{"formula": "hexagonal W₂Fe₃P (tungsten iron phosphide)", "sg": "P6₃/mmc", "xc": "LDA", "net spin moment [μ_B/atom]": 0.21}
{"formula": "MgVF6", "sg": "Cm", "xc": "r²SCAN", "net spin moment [μ_B/atom]": 0.12}
{"formula": "NiPt", "sg": "P2/m", "case": "+1% uniaxial strain along [001]", "xc": "HSE06", "net spin moment [μ_B/atom]": 0.68, "expt.": "unstrained Ni0.5Pt0.5 (alloy, Fm-3m): saturation moment per atom 0.22 μB (average moment per atom)"}
{"formula": "trigonal V₂CrS₄Se₂", "sg": "P3m1", "case": "(0001) in-plane biaxial strain of +2.25%", "xc": "LDA (VWN)", "net spin moment [μ_B/atom]": 0.13}
{"formula": "tetragonal FeZrF₆ (iron zirconium fluoride)", "sg": "P4/mmm", "case": "P4/mmm atomic arrangement with 33% mixed pairs", "xc": "v2-sregTM", "net spin moment [μ_B/atom]": 0.53}
{"formula": "tetragonal Ti₂Cu₃ intermetallic", "sg": "I4/mmm", "case": "(001) in-plane biaxial strain of +0.5%", "xc": "HISS", "remark": "doubtful: the k-mesh, or the interpolation on it, may be too coarse", "net spin moment [μ_B/atom]": 0.39}
{"formula": "orthorhombic Cr₂Co₃Ir₃ intermetallic", "sg": "Fmmm", "case": "uniaxial [100] strain of +2.25%", "xc": "SOGGA", "remark": "doubtful", "net spin moment [μ_B/atom]": 0.05}
{"formula": "monoclinic ZrV₂SeS₅", "sg": "Cm", "xc": "PBEsol+SOC", "net spin moment [μ_B/atom]": 0.23}